DFT results

formula & symmetry & case & method & remark & top zone-centre optical mode [1/cm] & measured \\
\hline
L10 CoPt & P4/mmm & - & PBE & without LO-TO splitting & 217 & - \\
pyrite-type platinum diantimonide & Pa$\bar{3}$ & - & PET-MAD-S 1.6 (machine-learned potential) & without LO-TO splitting & 197 & highest zone-centre phonon 202 cm⁻¹ (single crystal, 295 K, far-infrared reflectivity) \\
rhombohedral BiInNi$_{2}$O$_{6}$ & R3 & - & r²SCAN & doubtful: a missing or small moment may come from starting with too little spin, or none; without LO-TO splitting & 540 & - \\
B3 aluminum antimonide & - & - & PBE & without LO-TO splitting & 305 & highest zone-centre phonon 319 cm⁻¹ (infrared reststrahlen reflectivity) \\
trigonal ordered Cd$_{0.5}$Zn$_{0.5}$S & P3m1 & -3% biaxial strain in the (11-20) plane & PBE & without LO-TO splitting & 325 & - \\
w-indium nitride & - & +1.5% shear strain between [11-20] and [0001] & PBEsol & without LO-TO splitting & 561 & InN (F-43m): highest zone-centre phonon 457 cm⁻¹ (film, Raman scattering) \\
HfVCN & R3m & - & MACE-MPA-0 (machine-learned potential) & without LO-TO splitting & 559 & - \\
rutile tin dioxide & - & -0.75% uniaxial strain along [100] & rigid-ion Morse (force field) & without LO-TO splitting & 861 & unstrained SnO2 (rutile, P42/mnm): highest zone-centre phonon 776 cm⁻¹ (single crystal, B2g, Raman) \\
hexagonal barium hydride (BaH$_{2}$) & P6$_{3}$/mmc & - & PBEsol & without LO-TO splitting & 959 & - \\
LaScInBiO6 & Pm & - & MACE-MPA-0 (machine-learned potential) & without LO-TO splitting & 613 & - \\
monoclinic InSe & C2/m & - & LDA & without LO-TO splitting & 219 & InSe (γ (3R), R3m): highest zone-centre phonon 225 cm⁻¹ (single crystal, A1 nonpolar mode, Raman scattering) \\
CdHgBr2I2 & P-4m2 & - & PBE+D3(BJ) & without LO-TO splitting & 168 & - \\
Ni3Sb & P63/mmc & +1.5% biaxial strain in the (0001) plane & LDA & without LO-TO splitting & 281 & - \\
hafnium ditelluride (HfTe$_{2}$) & - & two-dimensional crystal, +3% biaxial strain in its plane & PW91 & without LO-TO splitting & 167 & - \\
tin selenide (SnSe) & - & two-dimensional crystal, +2.25% biaxial strain in its plane & LDA & without LO-TO splitting & 205 & - \\
tetragonal HfO$_{8}$SiZr$_{2}$ & I$\bar{4}$ & - & PBE & without LO-TO splitting & 815 & - \\
3C-gallium phosphide & - & on the lattice of AlP & LDA & without LO-TO splitting & 355 & unstrained GaP (F-43m): highest zone-centre phonon 364.8 cm⁻¹ (far-infrared ellipsometry) \\
monoclinic GaN$_{7}$Sc$_{6}$ & C2/m & - & PBEsol & without LO-TO splitting & 649 & - \\
monoclinic silicon (Si) & C2/m & +3.6% uniaxial strain along [100], other dimensions held & PBEsol & without LO-TO splitting & 516 & unstrained Si (diamond, Fd-3m): highest zone-centre phonon 519.5 cm⁻¹ (Raman) \\
In3AlP4 & R3m & +2% biaxial strain in the (0001) plane, other dimensions held & PBEsol & without LO-TO splitting & 416 & - \\
Ti2CdPb & Pmmm & +1.5% biaxial strain in the (001) plane & PET-OMAD-S (machine-learned potential) & without LO-TO splitting & 209 & - \\
orthorhombic Al$_{3}$NiTi$_{2}$ & Pmm2 & - & EAM (force field) & without LO-TO splitting & 309 & - \\
orthorhombic BrCl$_{2}$Cs$_{3}$ & Immm & -3.6% uniaxial strain along [100], other dimensions held & PBEsol & without LO-TO splitting & 129 & - \\
tetragonal ordered AlP$_{0.5}$Sb$_{0.5}$ & P$\bar{4}$m2 & - & PET-OMat-S (machine-learned potential) & without LO-TO splitting & 371 & - \\